DFT results

VO2 [C2/m] by r2SCAN+U => volume 11.3 Å³/atom; vs observed: VO2 (P21/c): volume = 9.84 Å³/atom (diffraction)
BiS2Zr [C2/c] by r2SCAN => volume 24.6 Å³/atom
Cs2PoSe [Pnma] by r2SCAN+rVV10 => volume 43.5 Å³/atom
Fe3Ga [Immm] by r2SCAN => volume 12.2 Å³/atom; vs observed: Fe3Ga (Pm-3m): volume = 12.67 Å³/atom (diffraction)